We ran PBEsol on Zn4HgCdS6 (space group No. 156) and found that its mean atomic volume is 21 Å³/atom. When BiTeF (space group No. 186) ((0001)-plane biaxial strain: +1%) is calculated with SOGGA, the average high-frequency dielectric constant is 9.396 and the orientationally averaged refractive index in the long-wavelength limit is 3.065. When KSbSe2 (space group R-3m) is calculated with r2SCAN, the mean atomic volume is 29 Å³/atom. When KSbSe2 (P-1) is measured, the volume is 30.48 Å³/atom (diffraction). When ordered InSe0.75S0.25 (space group No. 160) ((0001)-plane biaxial strain: -1%) is calculated with optB86b-vdW, the calculated direct band gap is 0.601 eV. When AlPd2Y (space group No. 194) (under an applied pressure of 9 GPa) is calculated with HSE06, the minimum optical phonon frequency ω_min at the Γ point (imaginary modes negative) is 82.91 cm⁻¹. When HgAu2SiS4 (space group No. 121) is calculated with r2SCAN (remark: doubtful: the gap is so narrow that the bands may be crossed or inverted), the calculated direct band gap is 0.053 eV. When Cs2Rb2OAt2 (space group I4/mmm) is calculated with r2SCAN (remark: without LO-TO splitting), the highest-frequency Γ mode without LO–TO splitting is 247 cm⁻¹. We ran LDA on Cu2NbTaLa (space group No. 119) and found that its calculated band gap E_g is 0.0 eV. When ordered Hf0.5Zr0.5N (space group No. 194) is calculated with PBEsol, the elastic modulus C33 is 502.9 GPa, the elastic modulus C44 is 190.2 GPa, the Poisson's ratio (Hill) is 0.217, the v_L (polycrystal) is 7.006 km s⁻¹, the polycrystalline shear wave velocity is 4.212 km s⁻¹ and the Debye temperature from elastic wave velocities is 612.3 K. We ran HISS on ordered SnS0.2Se0.6Te0.2 (space group No. 160) (-0.75% [0001] uniaxial strain) (remark: doubtful: the k-points may have missed a band edge, or a crossing of bands) and found that its calculated band gap E_g is 0.4 eV. We ran HSE06 on V3Ti2C4 (space group No. 12) and found that its mean atomic volume is 10 Å³/atom. When AlKH2 (space group No. 63) is calculated with r2SCAN, the formation energy per atom is -0.3 eV per atom. When B2Al4P5As (space group No. 156) ((0001)-plane biaxial strain: +1.5%) is calculated with r2SCAN, the strain energy E_s is 4.939 meV per atom and the mean in-plane stress (negative in compression) is 2.862 GPa. We ran LDA on PbSnPd6 (space group No. 225) and found that its DOS within ~0.4 eV of E_F is 0.414 states/eV per atom. When ordered NaIn0.5Ga0.5H2 (space group No. 38) (+0.8% [001] uniaxial strain) is calculated with SOGGA11 (remark: doubtful), the orientationally averaged refractive index in the long-wavelength limit is 2.790. We ran PET-OMAD-S (machine-learned potential) on Cr3Si-type Nb3Sb (remark: without LO-TO splitting) and found that its highest-frequency Γ mode without LO–TO splitting is 233 cm⁻¹. Measurements on it find a highest zone-centre phonon of 264.6 cm⁻¹ (single crystal, 33 K, Raman scattering).